Dy2O3 (P42/nmc) / HSE06 (remark: 4f levels left out) / theoretical smallest valence-to-conduction band separation at the same k-point 5.02 eV; vs measured: Dy2O3 (Ia-3): band gap = 5.0 eV
Cs1 N4 O2 Pa3 (C2/m) / HSE06 / theoretical smallest valence-to-conduction band separation at the same k-point 2.73 eV
O11 S2 V2 (C2), no spin / r2SCAN+rVV10 / theoretical smallest valence-to-conduction band separation at the same k-point 1.40 eV
Ga1 In1 Se1 Te1 (P6̄m2) / HSE06 / theoretical smallest valence-to-conduction band separation at the same k-point 1.05 eV / theoretical band gap including spin-orbit coupling 0.94 eV
Mg2 Na2 O1 S2 (I4/mmm) / HSE06 / theoretical smallest valence-to-conduction band separation at the same k-point 4.45 eV
As2 Ga1 Na1 Sr4 Te3 (P2₁/c) / r2SCANh / theoretical smallest valence-to-conduction band separation at the same k-point 2.02 eV / theoretical band gap including spin-orbit coupling 1.88 eV / calculated density 4.62 g cm⁻³ / energy relative to competing phases 28 meV/atom
scandium zirconate (Sc₄Zr₃O₁₂) (R3̄) / HSE06 / theoretical smallest valence-to-conduction band separation at the same k-point 5.51 eV / calculated density 4.86 g cm⁻³ / energy relative to competing phases 21 meV/atom
Mg1 N3 P1 Zn1 (Cc) / HSE06 / theoretical smallest valence-to-conduction band separation at the same k-point 5.59 eV
H1 Mg1 P1 (C2) / HSE06 / theoretical smallest valence-to-conduction band separation at the same k-point 2.94 eV / calculated density 1.67 g cm⁻³ / energy relative to competing phases 15 meV/atom
zinc metagermanate ilmenite / HSE06 / theoretical smallest valence-to-conduction band separation at the same k-point 4.64 eV
B1 magnesium telluride / r2SCAN+rVV10 / theoretical smallest valence-to-conduction band separation at the same k-point 2.88 eV; vs measured: MgTe (F-43m): band gap = 3.67 eV (2 K)
H1 Ir1 O2 (R3̄m) / HSE06 / theoretical smallest valence-to-conduction band separation at the same k-point 3.58 eV / calculated density 10.07 g cm⁻³ / energy relative to competing phases 65 meV/atom
Cu2TiO3 (Pccm) / r2SCAN+U / theoretical smallest valence-to-conduction band separation at the same k-point 2.35 eV
Ca4 N4 Zr1 (P4̄3m) / r2SCANh / theoretical smallest valence-to-conduction band separation at the same k-point 2.48 eV / theoretical band gap including spin-orbit coupling 2.47 eV / calculated density 3.31 g cm⁻³ / energy relative to competing phases 597 meV/atom
B1 Be1 Ga1 N4 Si1 (I4̄) / HSE06 / theoretical smallest valence-to-conduction band separation at the same k-point 4.77 eV / theoretical band gap including spin-orbit coupling 4.76 eV
Cr4 Fe2 O15 (C2) / r2SCAN+U+rVV10 / theoretical smallest valence-to-conduction band separation at the same k-point 1.71 eV
Ba1 K1 Ni1 O6 U1 (P4/nmm) / HSE06 / theoretical smallest valence-to-conduction band separation at the same k-point 1.99 eV
Ca3SbBO3 (P63/mmc) / r2SCANh / theoretical smallest valence-to-conduction band separation at the same k-point 3.35 eV / theoretical band gap including spin-orbit coupling 2.87 eV / calculated density 3.44 g cm⁻³ / energy relative to competing phases -46 meV/atom
Al4Si2C5 (P21/c) / HSE06 / theoretical smallest valence-to-conduction band separation at the same k-point 2.35 eV
Al1 K1 La2 Se5 (I4/mcm) / r2SCANh / theoretical smallest valence-to-conduction band separation at the same k-point 1.63 eV / theoretical band gap including spin-orbit coupling 1.63 eV / calculated density 4.94 g cm⁻³ / energy relative to competing phases 51 meV/atom
Be4 Cd1 Te5 (I4̄m2) / r2SCAN+rVV10 / theoretical smallest valence-to-conduction band separation at the same k-point 1.76 eV
Hf2 Li2 N4 Sr1 (R3̄m) / r2SCAN / theoretical smallest valence-to-conduction band separation at the same k-point 1.91 eV
Al2 Ge1 Mg1 O6 (Imma) / HSE06 / theoretical smallest valence-to-conduction band separation at the same k-point 5.31 eV / calculated density 4.25 g cm⁻³ / energy relative to competing phases 73 meV/atom
Al2 Bi1 F3 O3 (Pnma) / HSE06 / theoretical smallest valence-to-conduction band separation at the same k-point 4.01 eV
Cs1 Nb3 O10 Sn2 (Pmc2₁) / HSE06 / theoretical smallest valence-to-conduction band separation at the same k-point 3.03 eV / theoretical band gap including spin-orbit coupling 2.16 eV
spinel manganese gallate / r2SCAN+U / theoretical smallest valence-to-conduction band separation at the same k-point 2.27 eV / theoretical band gap including spin-orbit coupling 2.27 eV
vanadium(V) oxide (V₂O₅) (C2/m) / HSE06 / theoretical smallest valence-to-conduction band separation at the same k-point 3.45 eV; vs measured: V2O5 (Pmmn): smallest direct gap = 2.3 eV (powder, diffuse reflectance)
As2 Cd2 Se3 Sr4 (P3̄m1) / HSE06 / theoretical smallest valence-to-conduction band separation at the same k-point 1.40 eV
strontium metasilicate (SrSiO₃) (C2/c) / HSE06 / theoretical smallest valence-to-conduction band separation at the same k-point 6.47 eV
Cu3Cd2Zn2Al3Te8Se2 (P1) / r2SCAN / theoretical smallest valence-to-conduction band separation at the same k-point 1.35 eV
Cd(OH)Cl (P63mc) / HSE06+D3 / theoretical smallest valence-to-conduction band separation at the same k-point 4.09 eV / theoretical band gap including spin-orbit coupling 4.07 eV / calculated density 4.68 g cm⁻³ / energy relative to competing phases -33 meV/atom
Al1 O4 Rb1 Ti1 (I4̄) / r2SCAN+rVV10 / theoretical smallest valence-to-conduction band separation at the same k-point 4.95 eV